DFT results

## CoNiB$_2$ [Amm2, #38]
r²SCAN results
volume per atom: 7.8 Å^3/atom

## Ca$_3$Al$_2$As$_4$ [C2/c, #15], -1.2% (010) biaxial strain
GGA-PBEsol results
volume per atom: 23.2 Å^3/atom

## MgGeN$_2$ [I-42d, #122]
GGA-PBEsol results
volume per atom: 11.8 Å^3/atom

## ScIrAg$_6$ [Fm-3m, #225]
r²SCAN results
volume per atom: 17.1 Å^3/atom

## KVF$_2$Cl$_2$ [P4/mmm, #123]
PET-OMat-S (machine-learned potential) results
volume per atom: 21.6 Å^3/atom

## MgSnAsP [I2$_1$2$_1$2$_1$, #24]
GGA-PBEsol results
volume per atom: 26.1 Å^3/atom

## Rb$_2$Mg$_2$H$_4$ClF [I4/mmm, #139]
vdW-DF2 results
volume per atom: 16.8 Å^3/atom

## Ba2In2O5 [Ima2], -1.2% uniaxial strain along [100]
r²SCAN results
volume per atom: 17.0 Å^3/atom
experiment: unstrained Ba2In2O5 (Ima2): volume 16.97 Å³/atom (diffraction)

## stannite Cu$_2$ZnSiTe$_4$ [I-42m, #121]
r²SCAN results
volume per atom: 26.6 Å^3/atom

## ScHBr2 [P63/mmc]
LDA+U results
volume per atom: 18.1 Å^3/atom

## WPt [Amm2, #38]
HSE06 results
volume per atom: 15.2 Å^3/atom

## In$_2$Al$_2$SbAs$_3$ [Cm, #8]
HSEsol+SOC results
volume per atom: 26.4 Å^3/atom

## IBrCl$_2$ [P-1, #2], pressure: 8 GPa
r2SCAN+D3(BJ) results
volume per atom: 24.2 Å^3/atom

## Ga$_2$AlP$_3$ [I-4m2, #119], +1% (001) biaxial strain
PET-OMat-S (machine-learned potential) results
volume per atom: 21.1 Å^3/atom

## ZrRh$_2$Zn [Fm-3m, #225]
r2SCAN+D3(BJ)-ATM results
volume per atom: 15.2 Å^3/atom

## Sc2MnAgC [P4/mmm], +0.5% uniaxial strain along [001]
MACE-MPA-0 (machine-learned potential) results
volume per atom: 15.9 Å^3/atom

## LuScHfC$_2$ [Imm2, #44]
r2SCAN+SOC results
volume per atom: 16.0 Å^3/atom

## Y$_3$Sc$_2$InN$_6$ [P2/m, #10]
HSE06 results
volume per atom: 13.2 Å^3/atom

## MgHg$_2$STe$_2$ [P3m1, #156]
LDA results
volume per atom: 29.4 Å^3/atom

## Hf$_2$TiN [P6$_3$/mmc, #194]
r2SCAN+rVV10 results
volume per atom: 16.0 Å^3/atom

## ordered AlSb$_{0.4}$As$_{0.6}$ [Cm, #8]
r²SCAN results
volume per atom: 25.3 Å^3/atom

## Ti6Cd2Cu [Fmmm], +2.25% uniaxial strain along [010]
HISS results
volume per atom: 17.4 Å^3/atom

## VCu [Pm-3m, #221]
PET-OMat-S (machine-learned potential) results
volume per atom: 13.0 Å^3/atom

## TiTa4Mo [C2/m], -0.75% uniaxial strain along [100]
GGA-PBEsol results
volume per atom: 17.0 Å^3/atom